| crystal | space group | system | method | average volume per atom [Å3/atom] | measured |
|---|---|---|---|---|---|
| tetragonal strontium magnesium tungstate | I4/m | uniaxially strained by +1% along [001] | LDA | 12.0 | - |
| tetragonal Ag2BaGeS4 | I-42m | (001) in-plane biaxial strain of +2% | LAK | 25.4 | unstrained Ag2BaGeS4 (I-42m): volume 23.36 Å³/atom (diffraction) |
| orthorhombic Ti8CN3 | C222 | P = 8 GPa | GFN1-xTB (tight binding) | 11.9 | - |
| orthorhombic GaInP2 | Pmn21 | - | PBEsol | 23.1 | - |
| tetragonal Al8CoY2 | P4/mmm | P = 10 GPa | rSCAN | 16.2 | - |
| orthorhombic Sn8CoLu4 | Pmm2 | (001) in-plane biaxial strain of -0.5% | MACE-MPA-0 (machine-learned potential) | 24.1 | - |
| monoclinic NbTa2N3 | Cm | (001) in-plane biaxial strain of +2% | PBE | 11.3 | - |
| BaCuPbO4 | I4mm | +1.5% biaxial strain in the (100) plane | PET-MAD-S 1.6 (machine-learned potential) | 14.3 | - |